rhombohedral NiO (No. 166), [11-20] axis strained uniaxially by -0.75%
functional: HSE
remark: doubtful: the k-points may have missed a band edge, or a crossing of bands
calculated band gap: 4.58 eV
experimental value: unstrained NiO (R-3m): band gap 3.5 eV (4 K, optical reflectivity)

TiIrCoGe (I-4m2)
functional: HSE
volume: 13.2 Å³/atom

MnNiCu2 (I-4m2)
functional: HSE
density of states within about 0.2 eV of the Fermi level: 0.257 states/eV per atom
spin polarisation near the Fermi level: -8.02 %
largest spin moment on one atom: 4.209 μB

ScAsO4 (I41/a)
functional: Hartree-Fock
volume: 10.4 Å³/atom

orthorhombic B₅N₃PAs (No. 44)
functional: PET-OMAD-S (machine-learned potential)
volume: 8.2 Å³/atom

orthorhombic Y₂Ni₂Ga (No. 71)
functional: HISS
density of states within about 0.2 eV of the Fermi level: 0.388 states/eV per atom

orthorhombic HgZn₅Te₆ (No. 21)
functional: optPBE-vdW
formation energy: -0.40 eV/atom

tetragonal Cu₂ZnGeTe₄ (No. 82), -1% (001) biaxial strain
functional: MACE-MPA-0 (machine-learned potential)
lowest optical phonon at the zone centre (negative if imaginary): 52.89 cm⁻¹

orthorhombic ordered YIn₀.₅Ga₀.₅N₂ (No. 38)
functional: PET-MAD-S 1.6+D3(BJ) (machine-learned potential)
formation energy: -0.96 eV/atom

trigonal Zr₃S₄Te₂ (No. 156)
functional: LDA
density of states within about 0.2 eV of the Fermi level: 0.273 states/eV per atom

hexagonal Mg₂RuSn (No. 194)
functional: MACE-MPA-0 (machine-learned potential)
formation energy: -0.19 eV/atom

trigonal Hf₂ZrS₂Se₄ (No. 156)
functional: HSE06+D3(BJ)
calculated band gap: 1.14 eV

BaCuSnSb (Cmcm)
functional: GGA-PBEsol
density of states within about 0.2 eV of the Fermi level: 0.384 states/eV per atom
shear modulus (Hill average): 24.90 GPa
Young's modulus (Hill average): 64.70 GPa
Poisson's ratio (Hill average): 0.299
longitudinal speed of sound in a polycrystal: 3.542 km/s
transverse speed of sound in a polycrystal: 1.896 km/s

tetragonal SnNI (No. 129)
functional: optB88-vdW
density of states within about 0.2 eV of the Fermi level: 0.723 states/eV per atom

tetragonal AgLu₂AsSe₂ (No. 119)
functional: HSE
volume: 30.5 Å³/atom

Mn2P (P4/nmm)
functional: LDA
remark: not the ground state
net magnetic moment: 1.45 μB/atom

trigonal Al₃P₂As (No. 156), at 3 GPa
functional: HSE06+BSE
refractive index at 589 nm with excitons: 3.147

TiSiO4 (Pmc21)
functional: GGA-PBEsol
remark: without LO-TO splitting
highest zone-center phonon frequency: 1135 cm-1

rhombohedral ZrHgS₂ (No. 166)
functional: PET-OMAD-S (machine-learned potential)
bulk modulus: 25 GPa

D022 VNi₃ (No. 139), +0.75% (001) biaxial strain
functional: PET-OMAD-S (machine-learned potential)
energy relative to the unstrained cell: 1.136 meV/atom
mean in-plane stress, positive in tension: 2.245 GPa

orthorhombic Au₂MgSiS₄ (No. 31)
functional: r²SCAN
density: 5.442 g/cm³
mean distance to the nearest neighbour: 2.228 Å
lattice constant a: 7.691 Å
lattice constant b: 7.121 Å
lattice constant c: 6.402 Å
mean distance from the Mg site to its 4 nearest neighbours: 2.539 Å

orthorhombic KPSSe₂ (No. 71)
functional: GGA-PBEsol
remark: without LO-TO splitting
highest zone-center phonon frequency: 508 cm-1

monoclinic ordered Sr₁.₅Ca₀.₅Si₀.₅Ge₀.₅O₄ (No. 5)
functional: GGA-PBEsol
formation energy: -2.82 eV/atom

trigonal Hf₂PtS₆ (No. 164), uniaxially strained by +2% along [11-20], zero transverse strain
functional: HSE06+D3
calculated smallest direct gap: 2.193 eV
energy relative to the unstrained cell: 4.152 meV/atom
uniaxial stress, positive in tension: 3.186 GPa